DFT results

Q: What does r2SCAN give for the Y-In compound Y<sub>5</sub>In (space group P4/mmm)?
A: The volume is 31.3 Å³/atom.

Q: What does r2SCAN+SOC give for ordered VW<sub>0.5</sub>Mo<sub>0.5</sub> (space group Fm-3m) (at p = 3 GPa)?
A: The volume is 14.2 Å³/atom.

Q: What does PBEsol give for perovskite YRuO<sub>3</sub> ((010) in-plane biaxial strain of +2.4%)?
A: The volume is 11.4 Å³/atom.

Task: estimate the PBEsol result for BaSrFe4P2As2 (space group Amm2).
Answer: volume 17.4 Å³/atom

Q: What does r2SCAN give for Ti6Al3C2N (space group Cm) (-2.4% biaxial strain in the (010) plane)?
A: The volume is 13.1 Å³/atom.

Q: What does rMS-RPBEl give for zirconium tantalum phosphide (ZrTaP) (space group P-62m)?
A: The volume is 16.8 Å³/atom.

Task: estimate the r2SCAN result for vanadium platinum silicide (V<sub>2</sub>PtSi<sub>2</sub>) (space group Immm).
Answer: volume 13.7 Å³/atom

Q: What does r2SCAN+SOC give for CuAuIn2 (space group P4/mmm) (at 10 GPa)?
A: The volume is 17.2 Å³/atom.

Task: estimate the SOGGA11 result for the Cu-In compound Cu<sub>2</sub>In (space group Cmcm).
Answer: volume 16.4 Å³/atom

Q: What does HISS give for TiMg (space group P4/nmm)?
A: The volume is 19.3 Å³/atom.

Q: What does r2SCAN give for SrZrP<sub>2</sub>O<sub>8</sub> (space group C2/m)?
A: The volume is 14.0 Å³/atom.

Task: estimate the PBEsol result for scandium zirconium vanadium phosphide (ScZrV<sub>2</sub>P<sub>2</sub>) (space group I4mm).
Answer: volume 14.9 Å³/atom

Q: What does MACE-MPA-0 (machine-learned potential) give for CsB<sub>2</sub>NbO<sub>6</sub> (space group R-3m)?
A: The volume is 14.9 Å³/atom.
In the lab, CsB2NbO6 (Pmn21) shows a volume of 14.58 Å³/atom (diffraction).

Task: estimate the HSE06 result for Nb<sub>4</sub>C<sub>2</sub>SnS (space group P-6m2).
Answer: volume 14.6 Å³/atom

Task: estimate the vdW-DF-C09 result for LaNi2In (space group R-3m).
Answer: volume 19.2 Å³/atom

Q: What does PET-MAD-S 1.6 (machine-learned potential) give for niobium tungsten carbide (NbWC) (space group P4/nmm)?
A: The volume is 13.1 Å³/atom.

Task: estimate the HSEsol+SOC result for PdCoO<sub>2</sub> delafossite ((10-10) in-plane biaxial strain of -1.6%).
Answer: volume 9.7 Å³/atom

Q: What does r2SCAN give for Zr2Nb2CO3 (space group Cmmm)?
A: The volume is 11.8 Å³/atom.

Q: What does PBEsol give for Tl<sub>2</sub>ZrCl<sub>4</sub>Br<sub>2</sub> (space group C2/m)?
A: The volume is 29.2 Å³/atom.

Task: estimate the r2SCAN+rVV10 result for the Ru-Ni compound Ru<sub>3</sub>Ni (space group P-6m2).
Answer: volume 12.8 Å³/atom

Task: estimate the PBEsol result for BaAlGaB<sub>2</sub>O<sub>7</sub> (space group R3).
Answer: volume 15.2 Å³/atom

Task: estimate the LDA result for strontium tungsten fluoride (SrWF<sub>6</sub>) (space group P312).
Answer: volume 15.8 Å³/atom

Q: What does PET-OMAD-S (machine-learned potential) give for lanthanum titanium tantalum oxide (LaTiTaO<sub>6</sub>) (space group P-31c) ((0001) in-plane biaxial strain of +0.5%)?
A: The volume is 13.5 Å³/atom.

Task: estimate the r2SCAN result for PbSi<sub>3</sub>CGe<sub>3</sub> (space group R3m).
Answer: volume 20.6 Å³/atom

Task: estimate the PBEsol result for Mg2AlNbO6 (space group Fm-3m).
Answer: volume 10.8 Å³/atom

Q: What does HSE06 give for CdMg<sub>5</sub>S<sub>4</sub>Te<sub>2</sub> (space group P3m1)?
A: The volume is 26.4 Å³/atom.

Task: estimate the r2SCAN result for Co2HfSi2 (space group I4/mmm) (-1.5% biaxial strain in the (100) plane).
Answer: volume 12.8 Å³/atom

Q: What does PBEsol give for hafnium titanium nickel germanide (HfTiNi<sub>2</sub>Ge<sub>4</sub>) (space group P4mm)?
A: The volume is 14.8 Å³/atom.

Task: estimate the r2SCAN result for barium scandium copper telluride (BaScCuTe<sub>3</sub>) (space group Cmcm).
Answer: volume 29.6 Å³/atom

Q: What does PBEsol give for the Sr-Rh-Ga compound SrRhGa (space group P4/nmm) ((001) in-plane biaxial strain of -1.5%)?
A: The volume is 22.9 Å³/atom.

Q: What does rVV10 give for TiGeS2Se2 (space group P-3m1)?
A: The volume is 21.7 Å³/atom.

Q: What does vdW-DF2 give for InGa2As2Sb (space group Cm)?
A: The volume is 30.7 Å³/atom.